Formula, Symmetry, Case, Method, Remark, Result, experiment
Mg5RhAg, P4/mmm, -, rSCAN, -, mean density of states in a window of roughly ±0.4 eV centred on E_F 0.386 states/eV per atom, -
trigonal Ni₄Ag₃In₃, P3̄m1, "neutral vacant Ni site (site 2 of 2), 30-atom supercell", PBEsol, -, mean density of states in a window of roughly ±0.4 eV centred on E_F 0.573 states/eV per atom, -
monoclinic YLuTa₂O₈, C2, "F on the O site (site 4 of 4), 6.25% F substitution", r2SCAN, -, calculated widest band gap in the vicinity of the Fermi level 3.666 eV; calculated HOMO-LUMO gap 0.619 eV, -
tetragonal Zr₂InAl, P4/mmm, "(1 1 0)-oriented surface, 6.5 Å thick layer", PET-OMAD-S (machine-learned potential), -, surface formation energy 1.52 J m-2, -
trigonal GaAl₂P₃, P31m, "(101̄0)-oriented surface, 17.3 Å thick layer", optB88-vdW, -, electron affinity 4.09 eV, -
trigonal FeCo₃, P3̄m1, "(101̄0)-oriented surface, 6.4 Å thick layer", PBEsol, -, E_vac − E_F 4.80 eV, -
monoclinic RuNiGeSi, P2₁, "(0 0 1)-oriented surface, 4.6 Å thick layer", PBEsol, -, E_vac − E_F 4.57 eV, -
trigonal BaIrAlO₆, P312, "(112̄0)-oriented surface, 7.6 Å thick layer", HSEsol, -, calculated bandgap energy 1.03 eV, -
TiMo2Si2C5, R3m, -, BEEF-vdW, -, mean density of states in a window of roughly ±0.4 eV centred on E_F 0.389 states/eV per atom, -
tetragonal YbRu₂Ge₂, I4/mmm, "(1 0 0)-oriented surface, 6.3 Å thick layer", r2SCAN, -, nearest-neighbor distance averaged over all atoms 2.551 Å; z_max − z_min of the slab's atomic positions 4.348 Å; shortest interatomic contact 2.368 Å, -
tetragonal Sc₂HfPt₉, P4/mmm, "neutral Hf-on-Sc antisite, 24-atom supercell", PBEsol, -, mean density of states in a window of roughly ±0.4 eV centred on E_F 0.435 states/eV per atom, -
orthorhombic Mg₅BeNiO₈, Immm, -, HSE06, -, mean atomic volume 9.1 Å³ per atom, -
Cd2HgSe2Te, Cm, "(010) surface, 11.0 Å film", HSE06, -, ionisation energy 5.89 eV, -
trigonal Li₆NCl₃, P3̄m1, "neutral Cl-on-N antisite, 40-atom supercell", PBEsol, -, average outward displacement of the defect's nearest neighbors 0.288 Å; greatest distance moved by any host atom 0.410 Å, -
monoclinic In₂Al, C2/c, "(0 0 1)-oriented surface, 8.9 Å thick layer", PBEsol, -, surface formation energy 0.58 J m-2, -
tetragonal V₂MoAl, P4₂/mmc, -, optB88-vdW, -, mean density of states in a window of roughly ±0.4 eV centred on E_F 1.213 states/eV per atom, -
Au4InSb3, Cm, -, PET-OMat-S (machine-learned potential), -, Debye temperature derived from elastic moduli 148.9 K, -
tetragonal Ti₅InGa₂, I4/mcm, "neutral vacant Ga site, 32 atoms per supercell, pure elements as reference", r2SCAN, -, ΔE_f 2.49 eV, -
Sn3Si5C3Ge5, Pm, "P substituting for Ge (site 1 of 5), 1 in 10", HSE06, -, substitution energy E_sub -0.16 eV, -
hexagonal AgAuAl₂O₄, P6̄m2, -, mBEEF, doubtful: it includes the strain energy of another functional's geometry, heat of formation -2.15 eV per atom, -
orthorhombic TaNb₅Mo₆, Immm, "(0 0 1)-oriented surface, 20.3 Å thick layer", vdW-DF3-opt1, -, calculated bandgap energy 0.00 eV, -
ferroelectric LiNbO3, R3c, "As substituting for Nb, 1 in 8", r2SCAN, -, substitution energy E_sub 6.33 eV, -
tetragonal Nb₄GaGe, P4/mcc, "(1 0 1)-oriented surface, 10.0 Å thick layer", vdW-DF2, doubtful: it includes the strain energy of another functional's geometry, surface formation energy 1.62 J m-2, -
tetragonal MnBiO₄, I4₁/amd, "(1 1 0)-oriented surface, 5.1 Å thick layer", SevenNet-0 (machine-learned potential), -, surface formation energy 0.36 J m-2, -
orthorhombic TiAu₂Zn₂, Cmcm, -, r2SCAN, -, mean density of states in a window of roughly ±0.4 eV centred on E_F 0.428 states/eV per atom, -
orthorhombic Ru₄Ni, Immm, "(0 1 0)-oriented surface, 5.5 Å thick layer", r2SCAN, -, E_vac − E_F 4.89 eV, -
tetragonal digallium pentatelluride, I4/m, "In on the Ga site, sublattice concentration 1/8", LDA, -, calculated widest band gap in the vicinity of the Fermi level 0.916 eV; calculated HOMO-LUMO gap 0.916 eV, "Ga2Te5 (I4/m): smallest direct gap 1.36 eV (film, optical absorption corrected for scattering)"
tetragonal Ba₂IrO₄, I4/mmm, -, SevenNet-l3i5 (machine-learned potential), -, mean atomic volume 16.0 Å³ per atom, -
hexagonal TaMoRu₃Pt₃, P6̄m2, "Co on the Pt site, sublattice concentration 1/9", HSE06, -, mean density of states in a window of roughly ±0.4 eV centred on E_F 0.422 states/eV per atom, -
NiAs-type aluminum phosphide, -, "(112̄0)-oriented surface, 5.4 Å thick layer", r2SCAN+D4, -, mean density of states in a window of roughly ±0.4 eV centred on E_F 0.304 states/eV per atom, -
monoclinic Na₂Li₂Ta₃NbTe₈, Cm, -, r2SCAN, -, mean atomic volume 24.0 Å³ per atom, -
hexagonal ZrPdAg, P6₃/mmc, "(112̄0)-oriented surface, 9.4 Å thick layer", r2SCAN, -, mean density of states in a window of roughly ±0.2 eV centred on E_F 0.861 states/eV per atom, -